DFT results

## tetragonal Pb<sub>3</sub>HgTe<sub>4</sub> (space group P4/mmm), at p = 4 GPa
DFT-PBEsol results
remark: doubtful
real refractive index (589 nm): 4.169
k at 589 nm: 4.905

## Ru2CuAl6 (space group C2/m), Immm order
DFT-HSE06 results
theoretical band gap E<sub>g</sub>: 0.00 eV

## monoclinic Sc<sub>3</sub>InGa<sub>2</sub>Al<sub>4</sub>Sb<sub>10</sub> (space group C2)
PET-MAD-S 1.6 (machine-learned potential) results
B<sub>0</sub>: 48 GPa

## orthorhombic LaMn<sub>2</sub>Si<sub>2</sub>N (space group Cmmm), -1% [100] uniaxial strain
DFT-PBEsol results
cell volume per atom: 13.8 A^3/atom

## Hf3Zr3FeBi2 (space group P-62m)
AM05 results
cell volume per atom: 21.0 A^3/atom

## triclinic C<sub>20</sub>H<sub>10</sub>N<sub>2</sub> (space group P-1), at p = 4 GPa
RS-DDH results
theoretical band gap E<sub>g</sub>: 1.71 eV

## trigonal RbCdSbCl<sub>6</sub> (space group P312), +1.2% isotropic strain within the (0001) plane
HSE06+BSE results
E<sub>b</sub> (lowest direct exciton): 0.992 eV
lowest bright exciton energy: 3.363 eV
n at 589 nm including e–h interaction: 2.053

## monoclinic La<sub>4</sub>SbAs<sub>2</sub>Te (space group P2/m)
DFT-r2SCAN results
cell length a: 7.757 Å
b-axis lattice constant: 4.479 Å
unit-cell edge length c: 7.838 Å
crystallographic density D<sub>x</sub>: 6.167 g cm⁻³
mean nearest-neighbour (NN) spacing: 3.131 Å
lattice angle β of the conventional cell: 109.2 °

## Cr2B (space group I4/mcm), +2% uniaxial strain along [001]
DFT-r2SCAN results
remark: doubtful: two programs disagree under PBEsol
k at 589 nm: 3.834

## rhombohedral CoAuSn<sub>6</sub> (space group R-3)
DFT-PBEsol results
remark: without LO-TO splitting
top zone-centre optical mode: 252 1/cm

## Sc4Fe7P2 (space group Pbam)
DFT-PBE results
cell volume per atom: 14.1 A^3/atom

## hcp Ni (space group P6<sub>3</sub>/mmc), -2% isotropic strain within the (10-10) plane
DFT (LDA) results
cell volume per atom: 9.9 A^3/atom
lab value: unstrained Ni (Fm-3m): volume 10.94 Å³/atom (diffraction)